Simulation summary

When alpha-trisilicon tetranitride is calculated with PBE, the computed E_g^dir is 4.720 eV. Experiment gives it an optical gap of 5.6 eV (powder, diffuse reflectance edge).
When cubic MnNiLa2S6 (#225) (under 2.5 GPa) is calculated with PBEsol, the cell parameter a is 8.960 Å, the crystal density is 5.391 g/cm^3, the mean nearest-neighbour (NN) spacing is 2.415 Å, the shortest center-to-vertex distance in the Ni coordination polyhedron is 2.222 Å, the longest Ni bond length in the first coordination shell is 2.222 Å and the change in cell volume is -2.352 %.
We ran PBE on rhombohedral VSeTe (#160) and found that its magnetic moment is 0.25 μB per atom.
We ran PET-MAD-S 1.6+D3(BJ) (machine-learned potential) on Na2SnMoO6 (R-3) and found that its atomic volume is 11.5 Å³/atom.
We ran PBE on AgCrTe2 (R3m) (+3% biaxial strain in the (0001) plane) (remark: without LO-TO splitting) and found that its highest-frequency Γ mode without LO–TO splitting is 206 cm^-1.
When trigonal Sc2YN3 (#164) (under biaxial strain of -3% in the (0001) plane) is calculated with PBEsol, the density of electronic states g(E) within roughly 0.2 eV on either side of the Fermi level is 0.039 states/eV per atom, the energy relative to the unstrained structure is 32.09 meV/atom and the average in-plane stress (tensile positive) is -14.49 GPa.
When cubic Fe21Lu2B6 (#225) is calculated with PBE, the atomic volume is 10.8 Å³/atom.
When orthorhombic B4NP2As (#38) is calculated with PBEsol, the enthalpy of formation is -0.16 eV/atom.
We ran PBEsol on monoclinic CuLi3B4C4 (#10) (-1.5% uniaxial deformation along [001]) and found that its energy relative to the unstrained structure is 0.553 meV/atom and its uniaxial stress σ (positive in tension) is -1.000 GPa.
We ran r²SCAN on InGa4Sb5 (Cm) (remark: doubtful: the gap is so narrow that the bands may be inverted) and found that its harmonic mean of the directional hole effective masses is 0.045 mₑ.
When cubic ordered InAs0.25P0.75 (#215) is calculated with RPBE, the atomic volume is 28.3 Å³/atom.
When a sheet of FeGa2S4 (iron thiogallate) is calculated with PBEsol (remark: not the ground state), the magnetic moment is 0.53 μB per atom.
When rhombohedral NbTaCN (#160) is calculated with r²SCAN, the density of electronic states g(E) within roughly 0.2 eV on either side of the Fermi level is 0.266 states/eV per atom and the average Fermi velocity is 8.269 10⁵ m/s.
We ran HSE06@PBE on orthorhombic ordered SrZr0.5Hf0.5O3 (#38) and found that its computed band gap E_g is 5.39 eV.
We ran PET-OMat-S (machine-learned potential) on orthorhombic Sn8ZnCo (#21) and found that its G_VRH is 18.39 GPa and its polycrystalline Young's modulus (Hill) is 48.94 GPa.
We ran PET-OMat-S (machine-learned potential) on monoclinic AlGaCu3Ce (#10) (under biaxial strain of +2.4% in the (010) plane) and found that its energy relative to the unstrained structure is 8.810 meV/atom and its average in-plane stress (tensile positive) is 3.388 GPa.
We ran LDA on a sheet of Ge2MoCrTe6 (both in-plane lattice constants changed by -1%) and found that its E_vac − E_F is 5.16 eV.
We ran PBE on orthorhombic ordered Mg0.25Zn0.75O (#25) (under biaxial strain of -0.75% in the (001) plane) and found that its cell parameter a is 3.252 Å, its cell length b is 6.488 Å, its unit cell dimension c is 4.656 Å, its crystal density is 4.807 g/cm^3, its mean nearest-neighbour (NN) spacing is 1.991 Å and its shortest center-to-vertex distance in the O coordination polyhedron is 1.976 Å.
We ran revTPSS on a sheet of GeSb2S4 (remark: doubtful) and found that its CBM depth below vacuum is 5.68 eV.
We ran BLYP on Fe4Pd (R-3m) and found that its computed band gap E_g is 0.00 eV.
When tetragonal ordered Hf0.5Zr0.5O2 (#115) (+0.8% uniaxial deformation along [110]) is calculated with PBEsol, the wavenumber of the lowest-lying optical phonon at the Brillouin zone centre (negative if imaginary) is 88.93 cm^-1, the mean high-frequency relative permittivity is 5.369 and the long-wavelength refractive index n_∞ averaged over polarisation directions is 2.317.
We ran MACE-MPA-0 (machine-learned potential) on orthorhombic Au2SiP2 (#63) and found that its wavenumber of the lowest-lying optical phonon at the Brillouin zone centre (negative if imaginary) is -133.5 cm^-1.
We ran PET-OMat-S (machine-learned potential) on orthorhombic HfTi2CN2 (#71) and found that its G_VRH is 160.5 GPa and its polycrystalline Young's modulus (Hill) is 395.7 GPa.
We ran PBE on Ti3HfCP3 (R3m) (-4.5% uniaxial strain along [0001], other dimensions held) and found that its mean nearest-neighbour (NN) spacing is 2.374 Å, its shortest center-to-vertex distance in the P coordination polyhedron is 2.414 Å and its longest P bond length in the first coordination shell is 2.539 Å.
When TiSiO4 (P-421m) is calculated with PBE, the harmonic mean of the directional hole effective masses is 2.012 mₑ.
We ran SevenNet-0+D3(BJ) (machine-learned potential) on rhombohedral LuScO3 (#167) and found that its K_0 is 138 GPa.
When rhombohedral CrY2CaO6 (#148) (under biaxial strain of -1% in the (0001) plane) is calculated with PBEsol, the atomic volume is 12.3 Å³/atom.
We ran PBE+D3(BJ) on a sheet of ordered Bi2S1.5Te1.5 and found that its CBM effective mass is 0.14 mₑ.
When corundum-type indium sesquioxide (under biaxial strain of +2.4% in the (0001) plane) is calculated with LAK, the computed band gap E_g is 1.57 eV. When unstrained In2O3 (corundum type, R-3c) is measured, the band gap is 3.0 eV (approximate).
When cubic ScSi3 (#221) (in the ScGa3 lattice) is calculated with PET-OMat-S (machine-learned potential), the K_0 is 73 GPa.
When rhombohedral AlLuLa2O6 (#146) is calculated with PBE+rVV10L, the atomic volume is 14.0 Å³/atom.
We ran PBE+U on tetragonal Al8Ga4Eu (#139) and found that its cell parameter a is 9.269 Å and its unit cell dimension c is 5.702 Å.